Compound; Space group; Method; Volume [Å³/atom]; measured
hexagonal AuTe2Y6; P-62m, no. 189; r2SCAN+rVV10; 27.3; -
tetragonal CrIr6Ni; P4/mmm, no. 123; r²SCAN; 13.6; -
triclinic C6H4BClFIO2; P-1, no. 2; r2SCAN+rVV10; 12.4; volume 13.16 Å³/atom (123 K, diffraction)
monoclinic Cl6CrCsTl2; P21/c, no. 14; r2SCAN+U+rVV10; 29.4; -
triclinic Br6CoMnRb2; P-1, no. 2; r2SCAN+U+rVV10; 28.8; -
tetragonal Al2InSc5; I4/mcm, no. 140; r²SCAN; 22.5; -
orthorhombic platinum silicide; Cmcm, no. 63; r²SCAN; 16.1; PtSi (Pnma): volume 14.79 Å³/atom (diffraction)
monoclinic Br5KU; C2/c, no. 15; r2SCAN+U; 40.2; -
orthorhombic boron monoselenide; Fmm2, no. 42; r2SCAN+rVV10; 16.5; -
orthorhombic H4KP; Cmcm, no. 63; r²SCAN; 17.0; -
monoclinic BiO6SmSr2; P21/c, no. 14; r²SCAN; 15.3; -
hexagonal CInNbTa; P-6m2, no. 187; r²SCAN; 15.7; -
hexagonal AsC2GeSc4; P-6m2, no. 187; r²SCAN; 16.5; -
tetragonal La3Zn22; I41/amd, no. 141; r²SCAN; 16.7; -
CaLaCuIn; F-43m; r²SCAN; 26.9; -
hexagonal yttrium dialuminide; P63/mmc, no. 194; r²SCAN; 20.2; -
Li2GaBO4; I-4; r²SCAN; 8.9; -
Rh2Ir3; I4/mmm; r²SCAN; 14.0; -
monoclinic K2HAsO4·6H2O; Cc, no. 9; r²SCAN; 10.4; -
hexagonal holmium trihydride; -; r²SCAN; 9.3; volume 9.42 Å³/atom (diffraction)
Zn2Ta2O7; C2/c; r²SCAN; 13.5; -
orthorhombic H4LiNa2Rh; Cmcm, no. 63; r²SCAN; 12.0; -
orthorhombic BaF11Np2; Ibam, no. 72; r²SCAN; 19.7; -
monoclinic Br8Fe3; C2/m, no. 12; r2SCAN+U+rVV10; 29.7; -
Mg4Pd5Ga; P4/mmm; r²SCAN; 15.5; -
CsRaVSe4; P21/m; r2SCAN+rVV10; 33.5; -
monoclinic Ag2Ba8Cu; C2/m, no. 12; r²SCAN; 44.4; -
orthorhombic GaSe6Y3; Cmc21, no. 36; r2SCAN+rVV10; 25.8; -
tetragonal GeRhSi2Sr; I4mm, no. 107; r²SCAN; 18.8; -
tetragonal B2Nb2Ru5Si; P4/mbm, no. 127; r²SCAN; 12.5; -
BaAgAuSb2; I-4m2; r2SCAN+rVV10; 26.9; -
orthorhombic CePdSn; Pnma, no. 62; r²SCAN; 23.8; volume 23.61 Å³/atom (diffraction)